[DFT (LDA)] MgCo intermetallic [#227], Cu substitutional on Co (CuCo) (site 1 of 2), on 1 of 12 sublattice sites (remark: doubtful: it includes the strain energy of another functional's geometry): energy of substitution = 0.35 eV
[DFT (r2SCAN)] Ag2HgSI2 [#36]: volume = 31.7 Å³/atom; vs expt.: volume = 30.60 Å³/atom (diffraction)
[DFT (r2SCAN)] CaMg2Au2 intermetallic [#123], neutral Mg vacancy (VMg), 30-site supercell: average outward breathing displacement of the defect's nearest neighbours = -0.143 Å, max. displacement of host atoms = 0.431 Å
[DFT (r2SCAN)] Ta2CrFe2Ru intermetallic [#12] (remark: doubtful): volume = 14.2 Å³/atom
[DFT (r2SCAN)] Y4N2S2Se [#12], (010) slab, t_film = 5.7 Å: ionization energy = 4.23 eV
[DFT (PBEsol)] Ba3Mg6Pt3Ag2Au [Fmm2]: mass per unit volume = 7.291 g/cm³, ⟨d_NN⟩ = 2.843 Å, lattice constant a = 6.220 Å, unit-cell parameter b = 18.70 Å, length of lattice vector c = 12.19 Å, mean bond length at the Au site for 5-fold coordination = 2.794 Å
[DFT (r2SCAN)] calcium magnesium rhodium arsenide Ca2MgRh4As3 [#115], Si substitutional on As (SiAs) (4-fold site), on 1 of 12 sublattice sites: energy of substitution = -0.03 eV
[r²SCAN+SOC] gold oxide Au3O4 [#14]: electronic density of states near the Fermi level (within about 0.4 eV) = 0.365 states/eV per atom
[hybrid DFT (HSE06)] Rh2Pt [Pnma], neutral Pt vacancy, 24-atom cell, Rh-rich (remark: doubtful: it includes the strain energy of another functional's geometry): formation energy = 1.96 eV
[DFT (r2SCAN)] strontium tin selenide SrSn2Se3 [#164], (10-10) slab, t_film = 3.7 Å: conduction band minimum below the vacuum level = 4.00 eV
[DFT (r2SCAN)] TaRh5Ga4 intermetallic [#123]: electronic density of states near the Fermi level (within about 0.2 eV) = 0.326 states/eV per atom
[hybrid DFT (HSE06)] LiNbO3-type MgTiO3 [#161], Ge substitutional on Mg (GeMg), on 1 of 8 sublattice sites: lattice constant a = 5.110 Å, length of lattice vector c = 13.67 Å, mean dopant–neighbour distance over the 6 closest atoms = 2.221 Å, volume change per atom = 1.786 %
[MACE-MPA-0 (machine-learned potential)] Fe2CoNi3 [Cmmm]: Hill shear modulus = 95.44 GPa, VRH-averaged elastic modulus E = 245.7 GPa, Poisson's ratio ν_H in the Hill approximation = 0.287, polycrystalline longitudinal elastic wave velocity v_l = 6.134 km/s, shear sound speed (polycrystalline) = 3.353 km/s, elastic Debye temperature θ_D = 496.1 K
[DFT (PBEsol)] molybdenum zinc indium fluoride MoZnInF6 [#149], neutral H at an interstitial site (H_i), 27-site supercell: theoretical largest gap near E_F = 1.126 eV, theoretical energy gap between occupied and unoccupied states = 0.828 eV
[rev-vdW-DF2] Pt5AgZn6 [Cmmm], neutral Pt vacancy (site 3 of 3), 36-atom cell, from the pure elements (remark: doubtful: it includes the strain energy of another functional's geometry): formation energy = 1.28 eV
[r²SCAN+D3(BJ)] hafnium titanium oxide Hf2TiO6 [#136], (001) slab, t_film = 4.7 Å: conduction band minimum below the vacuum level = 1.79 eV
[DFT (r2SCAN)] LiPoO2Br [#11]: E_f = -1.41 eV per atom
[DFT (r2SCAN)] NiAl3 intermetallic [#62]: lattice constant a = 6.610 Å, unit-cell parameter b = 7.279 Å, length of lattice vector c = 4.761 Å; vs expt.: a = 6.61 Å (ε, oP16, on the paper's own axes)
[GAM] In7GaP6As2 [#6], neutral In-on-As antisite (InAs) (next to 4 In), 32-site supercell: theoretical energy gap between occupied and unoccupied states = 0.000 eV
[DFT (PBEsol)] HfTi2N [Cmmm], (100) surface, 4.6 Å film: E_vac − E_F = 4.06 eV
[DFT (r2SCAN)] YRh3Cu2 intermetallic [#191], neutral Cu-on-Rh antisite (CuRh), vs. pure elements, 36 atoms/cell: formation energy = -0.10 eV
[DFT (r2SCAN)] GaAl2BAs4 [#25], Ge substitutional on Ga (GeGa), on 1 of 4 sublattice sites: lattice constant a = 3.824 Å, unit-cell parameter b = 7.806 Å, length of lattice vector c = 5.503 Å, mean dopant–neighbour distance over the 4 closest atoms = 2.524 Å, volume change per atom = 0.709 %
[DFT (PBEsol)] Ta5Nb3N12 [Pm]: volume = 9.9 Å³/atom
[DFT (PBEsol)] magnesium lanthanum phosphide MgLa2P2 [#127], (101) slab, t_film = 10.6 Å: E_vac − E_F = 3.10 eV